tetragonal TaYO4 in No. 115 | PBEsol | volume 11 Å³ per atom [measured: TaYO4 (P2/c): volume 12.25 Å³/atom (diffraction)]
cubic GaMn3 in No. 223, +0.5% strain applied along the [111] axis | PBEsol | lattice constant a 4.482 Å | density 8.654 g/cm³ | mean distance to the nearest neighbour 2.307 Å | shortest distance from Ga to its first shell of neighbours 2.504 Å | longest distance from Ga to its first shell of neighbours 2.507 Å | mean transverse strain -0.178 % [measured: unstrained GaMn3 (tetragonal, I4/mmm): density 7184 kg/m³ (300 K, from X-ray cell)]
wurtzite GaN in P63mc, at 16 GPa | GW (G₀W₀@PBEsol) | calculated band gap 3.7 eV [measured: GaN (P63mc) at ambient pressure: band gap 3.45 eV (298 K, direct)]
orthorhombic NiCo4Si10 in No. 71, under +3.6% shear between [100] and [001] | GFN1-xTB (tight binding) | energy relative to the unstrained cell 1.325 meV/atom | shear stress 0.876 GPa
trigonal ordered Ga0.5Al0.5As0.5Sb0.5 in No. 156, +1.6% strain applied along the [0001] axis | LDA | lowest optical phonon at the zone centre (negative if imaginary) 53.73 cm⁻¹
hexagonal Pb3CuZr5 in No. 193 | r2SCAN | density of states within about 0.4 eV of the Fermi level 0.718 states/eV per atom
NaH in Fm-3m, -1.2% uniaxial strain along [001] | PBE+D3(BJ) | volume 13 Å³ per atom [measured: unstrained NaH (Fm-3m): volume 14.53 Å³/atom (diffraction)]
tetragonal NiCoHfSi2 in No. 119, -1% strain applied along the [110] axis | PET-OMat-S (machine-learned potential) | volume 13 Å³ per atom
RuS2 in Pnnm | PBE+D3(BJ) | volume 15 Å³ per atom [measured: RuS2 (Pa-3): volume 14.72 Å³/atom (diffraction)]
rhombohedral ordered Sc0.5In0.5N in No. 166, under an applied pressure of 6 GPa | PBE | lowest optical phonon at the zone centre (negative if imaginary) 137.2 cm⁻¹ | mean electronic relative permittivity 9.014 | long-wavelength refractive index (mean over directions) 3.002 | birefringence (extraordinary less ordinary index) -0.078
polar orthorhombic ZrO2 | HSE06 | calculated band gap 5.5 eV [measured: ZrO2 (phase not stated): band gap 5.8 eV]
orthorhombic Al3PAs2 in No. 44 | PBEsol | lattice constant a 3.965 Å | lattice constant b 11.89 Å | lattice constant c 5.607 Å | density 3.288 g/cm³ | mean distance to the nearest neighbour 2.400 Å
hexagonal MoAsI in No. 187 | LDA | density of states within about 0.2 eV of the Fermi level 0.930 states/eV per atom
tetragonal Ni3Pd3FeMn in No. 115, biaxial ε∥ = +1%, (001) plane | PET-OMat-S (machine-learned potential) | energy relative to the unstrained cell 1.600 meV/atom | mean in-plane stress, positive in tension 1.897 GPa
monoclinic Al4GaYN6 in No. 8 | PBE | lattice constant a 17.07 Å | lattice constant b 3.245 Å | lattice constant c 5.177 Å | density 4.061 g/cm³ | mean distance to the nearest neighbour 1.927 Å | β of the conventional cell 90.60 °
rhombohedral PtFe in No. 166 | r2SCAN | density of states within about 0.2 eV of the Fermi level 0.775 states/eV per atom | mean Fermi velocity 4.566 10⁵ m/s | spin polarisation near the Fermi level -59.85 % | largest spin moment on one atom 3.136 μB [measured: PtFe (CuAuI type, P4/mmm): ordered moment 2.8 μB (for Fe, 300 K, ordered, moment parallel to c, neutron diffraction)]
rhombohedral ordered GaTe0.25Se0.5S0.25 in No. 160, biaxial ε∥ = +4.5%, (0001) plane | PBE+D3(BJ) | energy relative to the unstrained cell 28.38 meV/atom | mean in-plane stress, positive in tension 3.878 GPa
rhombohedral Sb8Te9 in No. 166, +2% strain applied along the [11-20] axis | PET-MAD-S 1.6+D3(BJ) (machine-learned potential) | volume 33 Å³ per atom [measured: unstrained Sb8Te9 (R-3m): volume 31.85 Å³/atom (293 K, diffraction)]
monoclinic TaScO4 in No. 4, in the unit cell of YTaO4 | PBEsol | elastic Debye temperature 471.9 K
Lu2SbBi in R-3m | MACE-MPA-0 (machine-learned potential) | lowest optical phonon at the zone centre (negative if imaginary) 82.61 cm⁻¹
cubic Ru3Pd in No. 221 | PBEsol | lowest optical phonon at the zone centre (negative if imaginary) 141.2 cm⁻¹
WTaSe3Te in P3m1 | PBE+D3(BJ) | volume 22 Å³ per atom
rhombohedral SnNb3Zr3Sb in No. 146, under +1.12% shear between [1-100] and [0001] | PBEsol | density of states within about 0.2 eV of the Fermi level 1.357 states/eV per atom | energy relative to the unstrained cell 0.239 meV/atom | shear stress 0.424 GPa
MoTi3Ge4 in R3 | PBEsol | volume 16 Å³ per atom
VW2NbS8 in Pmm2, +0.8% biaxial strain in the (010) plane | PBE+D3(BJ) | net moment 0.1 μB per atom
rhombohedral ordered MgAl0.5Ga1.5O4 in No. 166 | SevenNet-l3i5 (machine-learned potential) | bulk modulus 166 GPa
CuPt-ordered Ga0.5Al0.5As in No. 160, under an applied pressure of 1.5 GPa | LDA | calculated band gap 0.6 eV
orthorhombic Pt2WSi3 in No. 26 | PET-OMat-S (machine-learned potential) | shear modulus (Hill average) 88.39 GPa | Young's modulus (Hill average) 229.6 GPa | Poisson's ratio (Hill average) 0.299 | longitudinal speed of sound in a polycrystal 5.046 km/s | transverse speed of sound in a polycrystal 2.703 km/s | elastic Debye temperature 363.9 K
RbLaCuO3 in Imm2, at 2 GPa | PW91 | density of states within about 0.2 eV of the Fermi level 0.165 states/eV per atom
tetragonal GaIn2P3 in No. 119, biaxial ε∥ = -1%, (001) plane | SevenNet-0 (machine-learned potential) (remark: without LO-TO splitting) | top optical phonon 329 cm⁻¹
hexagonal Al4B4N4As3P in No. 187, +4.5% biaxial (0001) strain at constant perpendicular cell length | r2SCAN+D3(BJ)-ATM (remark: without LO-TO splitting) | top optical phonon 858 cm⁻¹
trigonal WNbS3Te in No. 156 | LDA | density of states within about 0.2 eV of the Fermi level 0.463 states/eV per atom